Calculated properties

We ran PW91 on ordered Mg₀.₅Zn₀.₅S₀.₇₅Se₀.₂₅ in No. 38 ((100)-plane biaxial strain: -2%) and found that its CBM effective mass is 0.20 mₑ.

We ran PBE+D3(BJ) on InGaO₃ in No. 155 ((0001)-plane biaxial strain: -0.75%) and found that its calculated smallest direct gap is 1.568 eV. As measured, unstrained InGaO3 (β-Ga2O3 type, C2/m) has a band gap of 3.3 eV (approximate).

When Zr4C3N in R-3m (-1.5% biaxial strain in the (0001) plane) is calculated with GGA-PBEsol, the average DOS within approximately ±0.2 eV of the Fermi level is 0.181 states/eV per atom, the strain energy E_s is 9.859 meV per atom and the average in-plane normal stress (+ tensile, − compressive) is -8.324 GPa.

When ZnCd₂S₂Se in No. 156 is calculated with PBE0, the calculated smallest direct gap is 2.927 eV.

We ran MS2 on wurtzite Si₀.₅Ge₀.₅ in No. 186 (remark: doubtful: it includes the strain energy of another functional's geometry) and found that its E_form is 0.06 eV/atom.

We ran PET-OMAD-S (machine-learned potential) on PdAuCu₂Sn₂ in No. 65 and found that its bulk elastic modulus is 112 GPa.

We ran r²SCAN on ScZnAlO4 in R3m (-3.6% biaxial strain in the (0001) plane) and found that its strain energy E_s is 31.56 meV per atom and its average in-plane normal stress (+ tensile, − compressive) is -13.88 GPa.

When Hf₂VWMn₄ in No. 166 (constrained to the Ti₂VWMn₄ lattice) is calculated with GGA-PBEsol, the average DOS within approximately ±0.2 eV of the Fermi level is 0.583 states/eV per atom.

When MnZn in No. 221 is calculated with LDA, the bulk elastic modulus is 160 GPa.

When InS in No. 216 is calculated with GGA-PBEsol, the average DOS within approximately ±0.2 eV of the Fermi level is 0.581 states/eV per atom and the mean magnitude of the group velocity on the Fermi surface is 4.654 10⁵ m/s.

When NbMoAl10 in R-3 (-3% uniaxial strain along [0001]) is calculated with r²SCAN, the average DOS within approximately ±0.4 eV of the Fermi level is 0.186 states/eV per atom.

When ordered W₀.₅Mo₀.₅N in No. 25 (+2% strain along [100], no Poisson relaxation) is calculated with r²SCAN, the mean magnitude of the group velocity on the Fermi surface is 5.253 10⁵ m/s, the strain energy E_s is 7.821 meV per atom and the σ (uniaxial, tension positive) is 12.35 GPa.

We ran PET-OMat-S (machine-learned potential) on ordered MgS₀.₅Te₀.₃₇₅Se₀.₁₂₅ in No. 156 and found that its bulk elastic modulus is 43 GPa.

When alpha-GeS ((100)-plane biaxial strain: +3.6%, cell clamped out of plane) is calculated with rev-vdW-DF2, the strain energy E_s is 15.16 meV per atom and the average in-plane normal stress (+ tensile, − compressive) is 3.055 GPa.

We ran GGA-PBE on Ca₂HfRuO₆ in No. 12 and found that its magnetic moment per atom is 0.20 μ_B/atom.

We ran GGA-PBEsol on hexagonal WO₃ in No. 191 (uniaxial strain ε = +1% along [11̄00]) and found that its length of lattice vector a is 7.459 Å, its lattice constant c is 3.807 Å, its theoretical density is 6.335 g/cm³, its mean distance to the closest neighbouring atom is 1.908 Å, its minimum first-shell distance around O is 1.903 Å and its maximum first-shell O–neighbour separation r_max is 1.918 Å. Experimentally, unstrained WO3 (P21/c) has a density of 7.16 g/cm³ (specific gravity). Experimentally, unstrained WO3 (P6/mmm) has a = 7.298, c = 3.899 Å (powder, diffraction).

We ran revPBE on AgTaO₃ in No. 221 ((001)-plane biaxial strain: -3%) and found that its hole effective mass (harmonic mean over directions) is 0.841 mₑ.

When Sr₂Ni₂GeO₇ in No. 4 is calculated with PBE+U, the largest atomic spin magnetic moment is 2.070 Bohr magnetons.

When Zn2SeTe in R3m is calculated with Stillinger-Weber (force field), the atomic volume is 25.6 A^3/atom.

When CeAsO₄ in No. 88 (constrained to the SmAsO₄ lattice) is calculated with GGA-PBEsol, the magnetic moment per atom is 0.17 μ_B/atom.

When CdSnO₂ in No. 99 is calculated with PBE+D3(BJ) (remark: doubtful), the atomic volume is 17.0 A^3/atom.

We ran GGA-PBEsol on BaPbZr₂O₆ in No. 25 (uniaxial strain ε = -0.5% along [010]) and found that its length of lattice vector a is 4.170 Å, its cell parameter along the b axis is 8.284 Å, its lattice constant c is 4.209 Å, its theoretical density is 7.115 g/cm³, its mean distance to the closest neighbouring atom is 2.177 Å and its minimum first-shell distance around Ba is 2.857 Å.

We ran r²SCAN on Y₃InN₄ in No. 166 and found that its atomic volume is 14.1 A^3/atom.

When an ultrathin sheet of C (-2% in-plane uniaxial strain perpendicular to the shortest lattice vector) is calculated with GGA-PBE, the WF is 4.33 eV.